orthorhombic HfNiSi2 in Pmn21, (001) biaxial strain, ε = +1.5%
functional: GGA-PBE
DOS near E_F (about ±0.2 eV): 0.294 states/eV per atom

tetragonal LiCdPO4 in I-4
functional: MACE-MPA-0 (machine-learned potential)
average volume per atom: 13.8 Å3/atom
experiment: LiCdPO4 (Pna21): volume 11.54 Å³/atom (diffraction)

Mn3GaP in Pm-3m
functional: GGA-PBE
remark: not the ground state
formation energy from the elements: 0.20 eV atom⁻¹

monoclinic ordered Ge1.5Si1.5N4 in C2
functional: DFT-LDA
calculated E_g^dir: 3.094 eV

rock-salt MnTe in Fm-3m, using the CrTe cell parameters
functional: GGA-PBEsol
magnetic moment per atom: 2.16 μB/atom

face-centered cubic Pt
functional: rVV10
second-order elastic constant C44: 54.93 GPa
experiment: C44 76.5 GPa (fcc)

rhombohedral ordered Cd0.2Zn0.8S0.6Se0.4 in R3m
functional: GGA-PBEsol
calculated VBM–CBM gap: 1.21 eV

monoclinic YScIn2N4 in Cm
functional: DFT-LDA
average volume per atom: 12.4 Å3/atom

BaPbSn2O6 in P4/mmm
functional: DFT-LDA
calculated E_g^dir: 1.759 eV

In3AlO6 in R3, +1.5% biaxial strain in the (11-20) plane
functional: GGA-PBEsol
energy relative to the unstrained structure: 4.088 meV/atom
average in-plane stress (σ_xx + σ_yy)/2 (tensile > 0): 3.955 GPa

hexagonal TaWS4 in P-6m2, under 1 GPa pressure
functional: PBE+D3(BJ)
lattice constant a: 3.218 Å
unit cell dimension c: 11.89 Å
ρ_calc: 7.678 g/cm^3
average nearest-neighbour interatomic distance: 2.433 Å
average nearest-neighbor distance at the 6-coordinate Ta site: 2.448 Å

monoclinic ordered IrNiGe0.75Si1.25 in Pm, +1.8% [100]/[001] shear strain
functional: GGA-PBEsol
DOS near E_F (about ±0.4 eV): 0.336 states/eV per atom
energy relative to the unstrained structure: 1.582 meV/atom
shear stress: 2.130 GPa

trigonal Mg3SSeTe in P3m1, uniaxial strain ε = +1% along [11-20]
functional: GGA-PBE
electron band mass: 0.21 m_e

orthorhombic TaTi3Si4 in Pmmm, (001) biaxial strain, ε = +1.5%
functional: r2SCAN meta-GGA
maximum first-shell bond length around tantalum: 2.898 Å
perpendicular strain ε_⊥ along the (001) normal: -1.450 %

monoclinic Li2TeO3 in Cc
functional: PBE0@PBE
calculated VBM–CBM gap: 4.54 eV

tetragonal Sr2IrNiO6 in I4/m
functional: revTPSS
highest spin magnetic moment among all atomic sites: 1.701 μB

orthorhombic Gd2Cu3P4 in Ibam
functional: PBE+U
magnetic moment per atom: 0.00 μB/atom

half-Heusler NbCoSb, +2.4% biaxial strain in (001), no Poisson relaxation
functional: PET-OMAD-S (machine-learned potential)
remark: without LO-TO splitting
highest optical phonon frequency at Γ: 202 cm^-1

monoclinic ordered NiGe0.5Si0.5 in P21/m, (100) biaxial strain, ε = +0.8%
functional: RPBE
average volume per atom: 13.4 Å3/atom

hexagonal V3Sb2Se3 in P-62m
functional: AM05
calculated VBM–CBM gap: 0.00 eV

cubic AlAs in F-43m, using the AlP cell parameters
functional: GGA-PBE
static dielectric constant κ: 10.6
experiment: unstrained AlAs (F-43m): static permittivity 10.06 (300 K, derived from the measured refractive index)

orthorhombic FeNbO4 in Cmmm
functional: PET-OMat-S (machine-learned potential)
remark: not the ground state
lowest zone-center optical phonon frequency (negative if imaginary): -101.7 cm^-1

tetragonal Cu2CrF6 in P42/mnm
functional: PBE+U
lattice constant a: 4.788 Å
unit cell dimension c: 9.649 Å

monoclinic ordered PbS0.5Se0.5 in C2/m, (001) biaxial strain, ε = +2%
functional: GGA-PBEsol
energy relative to the unstrained structure: 6.751 meV/atom
average in-plane stress (σ_xx + σ_yy)/2 (tensile > 0): 1.984 GPa

trigonal ZrSnSSe3 in P3m1, (0001) biaxial strain, ε = +2%
functional: PBE+D3(BJ)
average volume per atom: 25.1 Å3/atom

PNbAs2I2 in Imm2
functional: GGA-PBEsol
ρ_calc: 5.521 g/cm^3
average nearest-neighbour interatomic distance: 2.539 Å
lattice constant a: 7.333 Å
b-axis lattice constant: 8.147 Å
unit cell dimension c: 10.62 Å
average nearest-neighbor distance at the 3-coordinate P site: 2.362 Å

tetragonal Mn2AuZn in P4/mmm
functional: GGA-PBE
remark: doubtful: it includes the strain energy of another functional's geometry
formation energy from the elements: 0.01 eV atom⁻¹

trigonal NaTi2O3 in P-3m1
functional: GGA-PBE
lattice constant a: 3.057 Å
unit cell dimension c: 7.809 Å
ρ_calc: 4.380 g/cm^3
average nearest-neighbour interatomic distance: 2.150 Å
minimum first-shell distance around Ti: 2.100 Å
maximum first-shell bond length around titanium: 2.108 Å

tetragonal ordered BaZr0.5Ti0.5O3 in P4/mmm, uniaxial strain ε = +2% along [001]
functional: r2SCAN meta-GGA
average volume per atom: 14.0 Å3/atom

GaInAsSb in R3m
functional: GGA-PBE
lowest zone-center optical phonon frequency (negative if imaginary): 40.38 cm^-1

orthorhombic YSc2In2N5 in Immm, (100) biaxial strain, ε = -1%
functional: GGA-PBEsol
average volume per atom: 12.2 Å3/atom

trigonal ScYAl2O6 in P-3m1, (11-20) biaxial strain, ε = +1.6%
functional: DFT-LDA
m_h* (harmonic average over directions): 1.169 m_e